Simulation summary

[DFT (LDA)] LiNbO2 (space group P63/mmc), Ti substituting for Nb, 12.5% Ti (remark: doubtful): computed largest spacing between adjacent energy levels near the Fermi level = 1.271 eV
[DFT-PBE] AuAgK4Sb2 (space group C2/m), Sb_Au^{×} center, 32 atoms per supercell (remark: doubtful: the moment doesn't fit the electron count, so bands are partly filled on this k-mesh): computed largest spacing between adjacent energy levels near the Fermi level = 0.270 eV, computed HOMO-LUMO energy gap ΔEHL = 0.000 eV
[r2SCAN+rVV10] calcite-type AlBO3, Zn_Al center, 1 out of 8: computed largest spacing between adjacent energy levels near the Fermi level = 6.775 eV, computed HOMO-LUMO energy gap ΔEHL = 0.000 eV
[DFT-PBE] ZnGaInO4 (space group R3m): computed largest spacing between adjacent energy levels near the Fermi level = 1.194 eV, computed HOMO-LUMO energy gap ΔEHL = 1.194 eV; vs measured: ZnGaInO4 (R-3m): band gap 3.5 eV (single crystal)
[DFT-r2SCAN] Zn7S4Se2Te (space group R3m), Va_S^{×} center (site 3 of 4), 42 atoms per supercell: computed largest spacing between adjacent energy levels near the Fermi level = 0.466 eV, computed HOMO-LUMO energy gap ΔEHL = 0.466 eV
[DFT-PBEsol] α-quartz SiO2 (space group P3221), N_O center, 5.56% N-doped: computed largest spacing between adjacent energy levels near the Fermi level = 4.066 eV, computed HOMO-LUMO energy gap ΔEHL = 0.790 eV; vs measured: undoped SiO2 (quartz, P3121): band gap 9.0 eV (approximate)
[r2SCAN0] Zn4Si3GeN8 (space group P1), Va_N^{×} center (site 2 of 8), 32 atoms per supercell (remark: doubtful): computed largest spacing between adjacent energy levels near the Fermi level = 2.198 eV
[DFT-HSE06] ScSi2NbO8 (space group I-4m2), Nb_Si^{×} center (site 2 of 2), 36 atoms per supercell: computed largest spacing between adjacent energy levels near the Fermi level = 3.974 eV, computed HOMO-LUMO energy gap ΔEHL = 0.000 eV, total spin magnetic moment of the cell = 0.998 μB, maximum spin magnetic moment on a single atom = 0.312 μB
[DFT-PBE] Al2PAs (space group R3m), Va_P^{×} center (site 2 of 2), 32 atoms per supercell: computed largest spacing between adjacent energy levels near the Fermi level = 0.263 eV, computed HOMO-LUMO energy gap ΔEHL = 0.000 eV
[HSE03] BiNaF2Br2 (space group P4mm), Br_Na^{×} center, +2% biaxial strain in the (001) plane, 24-atom supercell: computed largest spacing between adjacent energy levels near the Fermi level = 1.224 eV, computed HOMO-LUMO energy gap ΔEHL = 1.224 eV, total spin magnetic moment of the cell = 2 μB, maximum spin magnetic moment on a single atom = 0.879 μB
[HSE06@PBE] AlGa2InP4 (space group R3m), Al_Ga^{×} center (site 3 of 4), 48 atoms per supercell: computed largest spacing between adjacent energy levels near the Fermi level = 1.727 eV, computed HOMO-LUMO energy gap ΔEHL = 1.727 eV
[DFT-PBEsol] TiSiC2 (space group P3m1), Ta_Ti center (site 1 of 3), 1 out of 9: computed largest spacing between adjacent energy levels near the Fermi level = 0.639 eV, computed HOMO-LUMO energy gap ΔEHL = 0.000 eV
[HSE06@PBE] Ga3AlN4 (space group Cmm2), neutral Ga-on-Al antisite, under +1% of biaxial strain in the (110) plane, 32-atom cell: computed largest spacing between adjacent energy levels near the Fermi level = 3.529 eV, computed HOMO-LUMO energy gap ΔEHL = 3.529 eV; vs measured: Ga3AlN4 (alloy, P63mc): band gap 3.95 eV (film, 106 nm, 300 K, spectroscopic ellipsometry)
[DFT-HSE06] AlGa2As3 (space group Cm), As_Al^{×} center, 30 atoms per supercell (remark: doubtful): computed largest spacing between adjacent energy levels near the Fermi level = 0.914 eV, computed HOMO-LUMO energy gap ΔEHL = 0.914 eV
[DFT-PBE] YScGaN3 (space group P3m1), C substituting for N (next to 3 Ga and 3 Sc), 1 in 12: computed largest spacing between adjacent energy levels near the Fermi level = 0.319 eV, computed HOMO-LUMO energy gap ΔEHL = 0.000 eV
[HSEsol] 4H-ZnS (space group P63mc), neutral S vacancy (site 1 of 2), under +2.4% of biaxial strain in the (0001) plane, 32-atom cell: computed largest spacing between adjacent energy levels near the Fermi level = 2.286 eV, computed HOMO-LUMO energy gap ΔEHL = 2.286 eV; vs measured: undoped ZnS (4H, P63mc): band gap 3.85 eV
[r2SCAN0] Ba3Ti2O7 (space group Fmm2): computed largest spacing between adjacent energy levels near the Fermi level = 4.770 eV, computed HOMO-LUMO energy gap ΔEHL = 4.770 eV
[DFT-HSE06] Ga3InTeSe3 (space group P3m1), Ga_In^{×} center, -0.75% biaxial strain in the (0001) plane of the ordered structure, 32-atom supercell: computed largest spacing between adjacent energy levels near the Fermi level = 1.302 eV, computed HOMO-LUMO energy gap ΔEHL = 1.302 eV
[HSE06@PBE] rutile SnO2 (space group P42/mnm), Si_Sn center, 1 out of 8: computed largest spacing between adjacent energy levels near the Fermi level = 2.614 eV, computed HOMO-LUMO energy gap ΔEHL = 2.614 eV; vs measured: undoped SnO2 (P42/mnm): band gap 3.6 eV (300 K, optical)
[r2SCANh] MoWSe4 (space group Pmmn): computed largest spacing between adjacent energy levels near the Fermi level = 1.493 eV, computed HOMO-LUMO energy gap ΔEHL = 1.493 eV; vs measured: Mo0.5W0.5Se2 (monolayer, P63/mmc): optical gap 1.65 eV (monolayer, 12 K, photoluminescence)
[DFT-HSE06] Ga2InScO6 (space group P-3m1): computed largest spacing between adjacent energy levels near the Fermi level = 3.831 eV, computed HOMO-LUMO energy gap ΔEHL = 3.831 eV
[vdW-DF-C09] Ga3InP4 (space group R3m), biaxial ε∥ = +3% in (0001) ∥ {111}_cubic: computed largest spacing between adjacent energy levels near the Fermi level = 0.749 eV, computed HOMO-LUMO energy gap ΔEHL = 0.749 eV
[PBE+D3] AlGaAs2 (space group P3m1), Al_i^{×} center, -0.8% biaxial strain in the (0001) plane, 36-atom supercell: computed largest spacing between adjacent energy levels near the Fermi level = 0.848 eV, computed HOMO-LUMO energy gap ΔEHL = 0.000 eV
[WC] In4ZnCdO8 (space group F-43m): computed largest spacing between adjacent energy levels near the Fermi level = 1.066 eV, computed HOMO-LUMO energy gap ΔEHL = 1.066 eV
[HSE06@PBE] YLa3O6 (space group P3m1), Va_O^{×} center (site 4 of 6), 30 atoms per supercell: computed largest spacing between adjacent energy levels near the Fermi level = 3.818 eV, computed HOMO-LUMO energy gap ΔEHL = 1.571 eV
[HSE06@PBE] W3MoS6Se2 (space group Cm), neutral S-on-Se antisite (next to 3 W), 36-atom cell: computed largest spacing between adjacent energy levels near the Fermi level = 1.277 eV, computed HOMO-LUMO energy gap ΔEHL = 1.277 eV
[DFT-HSE06] BiScSb2Te6, 2D slab: computed largest spacing between adjacent energy levels near the Fermi level = 1.245 eV, computed HOMO-LUMO energy gap ΔEHL = 1.245 eV
[LAK] Hg2Cd4S3Se3 (space group P3m1), Li_i^{×} center, 36 atoms per supercell (remark: doubtful: the moment doesn't fit the electron count, so bands are partly filled on this k-mesh): computed largest spacing between adjacent energy levels near the Fermi level = 0.649 eV, computed HOMO-LUMO energy gap ΔEHL = 0.000 eV
[HSE06@PBE] monoclinic ZrO2 (space group P21/c), Hf_Zr center, 1 out of 8: computed largest spacing between adjacent energy levels near the Fermi level = 5.575 eV, computed HOMO-LUMO energy gap ΔEHL = 5.575 eV; vs measured: undoped ZrO2 (P21/c): band gap 5.5 eV
[DFT-HSE06] SnZrBa2O6 (space group Fm-3m), N_O center, 1 out of 24: computed largest spacing between adjacent energy levels near the Fermi level = 3.768 eV, computed HOMO-LUMO energy gap ΔEHL = 0.000 eV, total spin magnetic moment of the cell = 1 μB, maximum spin magnetic moment on a single atom = 0.680 μB; vs measured: undoped BaZr0.5Sn0.5O3 (alloy, Pm-3m): band gap 4.2 eV (UV-vis diffuse reflectance at room temperature)
[LAK] rutile MnF2 (space group P42/mnm): computed largest spacing between adjacent energy levels near the Fermi level = 2.917 eV, computed HOMO-LUMO energy gap ΔEHL = 2.917 eV; vs measured: band gap 9.0 eV (rutile)
[DFT-HSE06] MgZn2S2Se (space group P3m1), As substituting for Se, under +1.5% of biaxial strain in the (0001) plane (on the ordered crystal's own axes), 1 in 4: computed largest spacing between adjacent energy levels near the Fermi level = 2.001 eV, computed HOMO-LUMO energy gap ΔEHL = 0.000 eV